Computed values

CoPd3Zr2Si4 (C222) / LDA+SOC / electronic DOS in a window of about ±0.4 eV centered on the Fermi energy 0.571 states/eV per atom / highest spin magnetic moment among all atomic sites 0.607 μ_B / magnitude of the largest atomic orbital magnetic moment 0.042 μ_B
(11-20)-oriented PdAl4Si surface (R-3m), 8.5 Å film / HSE06 / calculated VBM–CBM gap 0.0 eV
Hf2MoPtSi2 (Pmn21) / PET-MAD-S 1.6 (machine-learned potential) / lowest zone-center optical phonon frequency (negative if imaginary) 92.01 cm-1
Cs2ZnP2Se6 (P-1), I substituting for Se (site 1 of 6), 1 in 24 / N12 / net spin magnetic moment per cell 1.002 μ_B / highest spin magnetic moment among all atomic sites 0.190 μ_B
Pd7Au5 (C2/m) / MACE-MPA-0 (machine-learned potential) / polycrystalline shear modulus in the Voigt-Reuss-Hill approximation 41.16 GPa / isotropic Young's modulus in the Voigt–Reuss–Hill (VRH) scheme 112.8 GPa / νH 0.370 / isotropic aggregate VP 3.725 km/s / isotropic aggregate VS 1.690 km/s / Debye temperature from elastic constants 222.3 K
GaPO2S2 (P1), neutral Cu at an interstitial site (Cu(i)), 36-atom cell, from the pure elements / LDA (remark: doubtful: it includes the strain energy of another functional's geometry) / defect formation enthalpy ΔHf 1.9 eV
Mg3HgSe4 (Pmn21), Au substituting for Hg, 1 in 4 / HSE06 / lattice parameter a 8.369 angstrom / b-axis lattice constant 7.411 angstrom / lattice constant c 6.947 angstrom / average nearest-neighbor distance at the 4-coordinate dopant site 2.611 angstrom / relative change in mean atomic volume -0.642 %
MgCd2Hg2S5 (Imm2), neutral vacancy on the Cd sublattice (V(Cd)) (site 2 of 2), 30-atom cell / HSE03 (remark: doubtful: the moment doesn't fit the electron count, so bands are partly filled on this k-mesh) / calculated widest gap in the density of states around EF 1.339 eV / calculated energy of the lowest unoccupied state relative to the highest occupied state 0.000 eV / net spin magnetic moment per cell 1 μ_B / highest spin magnetic moment among all atomic sites 0.257 μ_B
Ag3VTe4 (P-43m), Bi substituting for Te, 1 in 16 / r2SCAN / lattice parameter a 6.410 angstrom / average nearest-neighbor distance at the 4-coordinate dopant site 2.764 angstrom / relative change in mean atomic volume 0.081 %
ZrTa2WC4 (I-4m2) / PBEsol / E_f -0.5 eV per atom
ThZrN2I2 (P4mm) / TASK / directionally averaged hole effective mass (harmonic mean) 0.580 mₑ
scandium arsenide (ScAs), thin film exposing the (001) face, about 14 Å thick, with Y for the outermost Sc / LDA / WF 4.2 eV
(101)-oriented Nb2Pd surface (I4/mcm), 9.9 Å film / r2SCAN / avg. NN distance rNN 2.598 angstrom / height difference between the highest and lowest nuclei in the film 8.447 angstrom / closest atom–atom distance 2.533 angstrom
(101)-oriented ThCr2Si2-type BaRu2As2 surface, 11.8 Å film / PBEsol / calculated VBM–CBM gap 0.0 eV; vs measured: bulk BaRu2As2 (I4/mmm): band gap = 0 eV (metallic, no gap)
Mg2TiIn3S8 (R-3m), Bi incorporated on the Mg sublattice (Bi(Mg)), 1 in 4 / WC / electronic DOS in a window of about ±0.4 eV centered on the Fermi energy 0.308 states/eV per atom / spin polarization near the Fermi level 50.77 % / net spin magnetic moment per cell 2.403 μ_B / highest spin magnetic moment among all atomic sites 0.891 μ_B
Hf2SiGeO8 (I-4m2) / revTPSS / E_f -2.9 eV per atom
C15 HfMo2, neutral vacancy on the Hf sublattice (V(Hf)), 24-atom cell, Hf-rich / PET-OMat-S (machine-learned potential) / defect formation enthalpy ΔHf 4.9 eV
(101)-oriented Nb5Se4 surface (I4/m), 12.9 Å film / HSE06 / electronic DOS in a window of about ±0.2 eV centered on the Fermi energy 0.431 states/eV per atom
CsRb2MgBr5 (Immm) / HLE17 / calculated widest gap in the density of states around EF 4.994 eV / calculated energy of the lowest unoccupied state relative to the highest occupied state 4.994 eV
Sc2GeS (R-3m), (10-10) surface, 5.4 Å film / PBEsol / electronic DOS in a window of about ±0.2 eV centered on the Fermi energy 0.854 states/eV per atom
YCuPbS3 (Pnma), Sb incorporated on the Pb sublattice (Sb(Pb)), 1 in 8 / HSE06 (remark: doubtful: the cells may differ in a second way, such as a distortion that only some of them made, so their differences needn't come from the stated change) / calculated widest gap in the density of states around EF 1.212 eV / calculated energy of the lowest unoccupied state relative to the highest occupied state 1.212 eV
Sc2FeSiGe (C2/m) / r2SCAN / incompressibility 122 GPa
Cs3CoH6 (Fm-3m) / r2SCAN / volume 18 Å³ per atom
TaCo6Al5 (Cmmm) / HSE06 (remark: doubtful: it includes the strain energy of another functional's geometry) / E_f -0.5 eV per atom
ZrMn6Ge6 (P6/mmm) / PET-OMat-S (machine-learned potential) / volume 14 Å³ per atom; vs measured: volume = 14.27 Å³/atom (diffraction)
Na2BSO4F3 (P-1), Mg incorporated on the Na sublattice (Mg(Na)) (next to 3 F and 3 O), 1 in 8 / PET-OMat-S (machine-learned potential) / energy of substitution -0.3 eV
Nb2CN (Cmc21) / r2SCAN+SOC / electronic DOS in a window of about ±0.4 eV centered on the Fermi energy 0.508 states/eV per atom
SnPbCd8Se2Te8 (Cmmm) / PET-MAD-S 1.6 (machine-learned potential) / polycrystalline shear modulus in the Voigt-Reuss-Hill approximation 24.45 GPa / isotropic Young's modulus in the Voigt–Reuss–Hill (VRH) scheme 62.96 GPa / highest Γ-point phonon frequency of the simulation cell 125.4 cm-1 / E_mix (ref. SnCd4SeTe4 and PbCd4SeTe4, both I4/mmm) 0.086 meV atom⁻¹ / νH 0.288 / isotropic aggregate VP 3.403 km/s
BaH2SiP4O14 (P-1), N incorporated on the O sublattice (N(O)) (site 5 of 7), 7.14% N / HSE06 / calculated widest gap in the density of states around EF 3.974 eV / calculated energy of the lowest unoccupied state relative to the highest occupied state 3.864 eV / net spin magnetic moment per cell 1 μ_B
WMo2Se3Te3, 2D slab / mTASK (remark: doubtful) / ionization potential (IP) 4.7 eV
PdCuBr6 (C2/m) / PBEsol+DMFT / maximum long-time d-shell magnetic moment in the paramagnetic phase 0.027 μ_B / largest instantaneous d-shell moment m_inst 1.003 μ_B / effective mass enhancement 1.004
ScHfZr6 (Amm2), Nb incorporated on the Hf sublattice (Nb(Hf)), 1 in 4 / HISS / electronic DOS in a window of about ±0.4 eV centered on the Fermi energy 0.550 states/eV per atom